MnLu₄Ge₈ (Pmm2) by PBE => a-axis length 3.956 Å, lattice constant b 4.117 Å, c-axis length 15.73 Å
CaPdF6 (R-3) by PBEsol => a-axis length 5.224 Å, c-axis length 14.54 Å, ρ 3.775 g/cm^3, mean NN distance 1.956 Å, shortest F–neighbor distance in the first coordination shell 1.912 Å, maximum distance from F to its first-shell neighbors 1.912 Å [experiment: a = 5.19 Å (LiSbF6 type), density = 3.8 g/cm³ (LiSbF6 type, direct density measurement)]
Co₃RhRu₄ (Pmm2), -2% biaxial strain in the (001) plane by PBEsol => a-axis length 2.583 Å, lattice constant b 4.032 Å, c-axis length 9.164 Å, ρ 11.90 g/cm^3, mean NN distance 2.511 Å, shortest Co–neighbor distance in the first coordination shell 2.494 Å
AlB₂N₃ (Cmc2₁), at 4 GPa by r²SCAN => a-axis length 2.711 Å, lattice constant b 14.57 Å, c-axis length 4.337 Å, ρ 3.515 g/cm^3, mean NN distance 1.604 Å, shortest Al–neighbor distance in the first coordination shell 1.807 Å
Mn3Fe3Ge2 (P-6m2), -4.5% uniaxial strain along [0001] by PBEsol => a-axis length 5.164 Å, c-axis length 3.898 Å, ρ 8.809 g/cm^3, mean NN distance 2.436 Å, shortest Mn–neighbor distance in the first coordination shell 2.418 Å, maximum distance from Mn to its first-shell neighbors 2.696 Å
ordered Zr₀.₂₅Ti₀.₇₅O₂ (Cm), +0.8% biaxial strain in the (100) plane by PBE => a-axis length 12.47 Å, lattice constant b 3.853 Å, c-axis length 6.797 Å, ρ 3.861 g/cm^3, mean NN distance 1.888 Å, shortest O–neighbor distance in the first coordination shell 1.775 Å
GaInSSe (R3m), +3% uniaxial strain along [11-20] by r2SCAN+D3(BJ) => a-axis length 3.810 Å, c-axis length 24.09 Å, ρ 4.772 g/cm^3, mean NN distance 2.488 Å, shortest Ga–neighbor distance in the first coordination shell 2.467 Å, maximum distance from Ga to its first-shell neighbors 2.616 Å
Cu₉HfGd₂ (R-3m) by PBE+U => a-axis length 6.012 Å, c-axis length 18.82 Å
Sn4GeSTe4 (R3m) by PBE => a-axis length 4.382 Å, c-axis length 55.19 Å, ρ 5.916 g/cm^3, mean NN distance 2.983 Å
Ni3AgCuIn (P-6m2) by PBEsol => a-axis length 4.248 Å, c-axis length 5.088 Å, ρ 9.654 g/cm^3, mean NN distance 2.483 Å, shortest Cu–neighbor distance in the first coordination shell 2.453 Å, maximum distance from Cu to its first-shell neighbors 2.763 Å
FeSb₂ (iron diantimonide) (Pnnm), started as Pnnm by PBEsol => a-axis length 5.774 Å, lattice constant b 6.429 Å, c-axis length 3.119 Å, ρ 8.589 g/cm^3, mean NN distance 2.525 Å, smallest separation between any iron atom and another atom 2.525 Å [experiment: a = 5.828, b = 6.533, c = 3.196 Å (300 K, synchrotron powder diffraction, on the paper's own axes), density = 8.154 g/cm³ (loellingite, 298 K)]
Co₃Ir (Cmmm) by PBE => a-axis length 5.157 Å, lattice constant b 7.170 Å, c-axis length 2.595 Å, ρ 12.77 g/cm^3, mean NN distance 2.561 Å
Ni₃PtGe₄ (Pm), +4.5% biaxial strain in the (001) plane by PBE => a-axis length 5.713 Å, lattice constant b 3.721 Å, c-axis length 5.667 Å, ρ 9.121 g/cm^3, mean NN distance 2.418 Å, shortest Ge–neighbor distance in the first coordination shell 2.359 Å
Sn₂PtPd₅ (Pmm2), at 2.5 GPa by PBE => a-axis length 4.642 Å, lattice constant b 5.765 Å, c-axis length 4.859 Å, ρ 12.32 g/cm^3, mean NN distance 2.811 Å, average Pt-site bond length (12 nearest neighbors) 2.845 Å
GaIn₂Cu₃Se₆ (P-4m2) by PBEsol => a-axis length 4.043 Å, c-axis length 17.07 Å, ρ 5.734 g/cm^3, mean NN distance 2.432 Å, shortest Se–neighbor distance in the first coordination shell 2.385 Å, maximum distance from Se to its first-shell neighbors 2.609 Å
monoclinic GaInO₃ (C2/m), -1.6% biaxial strain in the (001) plane by PBEsol => a-axis length 12.79 Å, lattice constant b 3.181 Å, c-axis length 6.091 Å, ρ 6.364 g/cm^3, mean NN distance 1.898 Å, shortest O–neighbor distance in the first coordination shell 1.828 Å
CrNiTe2 (P-3m1) by PBEsol => a-axis length 3.944 Å, c-axis length 5.616 Å, ρ 8.033 g/cm^3, mean NN distance 2.663 Å, shortest Cr–neighbor distance in the first coordination shell 2.700 Å, maximum distance from Cr to its first-shell neighbors 2.808 Å
Ga4N3As (P3m1) by LDA => a-axis length 3.306 Å, c-axis length 11.30 Å, ρ 6.142 g/cm^3, mean NN distance 1.994 Å, shortest As–neighbor distance in the first coordination shell 2.310 Å, maximum distance from As to its first-shell neighbors 2.466 Å
D022-ordered Ni₃Cr, at 6 GPa by PBEsol => a-axis length 3.427 Å, c-axis length 6.996 Å, ρ 9.219 g/cm^3, mean NN distance 2.423 Å, average Cr-site bond length (12 nearest neighbors) 2.440 Å
CdHgC₂O₆ (R-3), +1.5% biaxial strain in the (0001) plane by PBE => a-axis length 5.143 Å, c-axis length 16.51 Å, ρ 5.705 g/cm^3, mean NN distance 1.519 Å, shortest Hg–neighbor distance in the first coordination shell 2.436 Å, maximum distance from Hg to its first-shell neighbors 2.436 Å
Na₂Sb₂TeSe₃ (Pm), -3% biaxial strain in the (001) plane by PBEsol => a-axis length 6.978 Å, lattice constant b 4.035 Å, c-axis length 7.699 Å, ρ 5.257 g/cm^3, mean NN distance 2.880 Å, shortest Na–neighbor distance in the first coordination shell 2.905 Å
GeC (germanium carbide) (P3m1), -3% biaxial strain in the (0001) plane by r²SCAN => a-axis length 3.129 Å, c-axis length 26.60 Å, ρ 6.231 g/cm^3, mean NN distance 1.933 Å, shortest Ge–neighbor distance in the first coordination shell 1.933 Å, maximum distance from Ge to its first-shell neighbors 1.977 Å
Sn₂PbBaO₆ (I-42m) by PBE => a-axis length 5.846 Å, c-axis length 8.409 Å, ρ 7.835 g/cm^3, mean NN distance 2.223 Å
grattarolaite (Fe3PO7) (R3m), -1.5% biaxial strain in the (0001) plane by PBEsol (remark: not the ground state) => a-axis length 7.924 Å, c-axis length 7.025 Å, ρ 4.049 g/cm^3, mean NN distance 1.737 Å, shortest P–neighbor distance in the first coordination shell 1.534 Å, maximum distance from P to its first-shell neighbors 1.573 Å [experiment: unstrained Fe3PO7 (R3m): density = 4.06 g/cm³ (single crystal, 298 K, X-ray diffraction); unstrained Fe3PO7 (R3m): a = 8.004, c = 6.86 Å (powder, 295 K, synchrotron X-ray diffraction)]
AlInMgO₄ (R3m), at 3 GPa by PBE => a-axis length 3.296 Å, c-axis length 25.24 Å, ρ 4.827 g/cm^3, mean NN distance 1.948 Å, shortest Al–neighbor distance in the first coordination shell 1.861 Å, maximum distance from Al to its first-shell neighbors 1.903 Å
Sn₂In₂Au (Aea2), +1.5% biaxial strain in the (001) plane by PBEsol => a-axis length 6.370 Å, lattice constant b 6.642 Å, c-axis length 11.58 Å, ρ 9.005 g/cm^3, mean NN distance 2.837 Å, shortest In–neighbor distance in the first coordination shell 2.834 Å
AgAsSe2 (R-3m) by PBEsol => a-axis length 3.869 Å, c-axis length 19.03 Å, ρ 6.881 g/cm^3, mean NN distance 2.726 Å [experiment: a = 3.915, c = 20.376 Å (diffraction)]
MnCd₃S₄ (Amm2) by PBE => a-axis length 4.142 Å, lattice constant b 8.265 Å, c-axis length 11.69 Å, ρ 4.319 g/cm^3, mean NN distance 2.492 Å
NbMoRuCo (Pmmm) by PBE => a-axis length 3.717 Å, lattice constant b 3.922 Å, c-axis length 3.958 Å, ρ 10.04 g/cm^3, mean NN distance 2.702 Å, shortest Co–neighbor distance in the first coordination shell 2.702 Å
Ru₂ThGe₂ (I4/mmm) by r²SCAN => a-axis length 4.287 Å, c-axis length 9.920 Å, ρ 10.56 g/cm^3, mean NN distance 2.611 Å
Mn₅Ba₆O₁₅ (R3) by PBE+U => a-axis length 10.13 Å, c-axis length 13.09 Å
ScGe₂SbTe₅ (P3m1), -0.5% biaxial strain in the (0001) plane by rev-vdW-DF2 => a-axis length 4.193 Å, c-axis length 17.13 Å, ρ 6.048 g/cm^3, mean NN distance 2.926 Å, shortest Sc–neighbor distance in the first coordination shell 2.882 Å, maximum distance from Sc to its first-shell neighbors 3.010 Å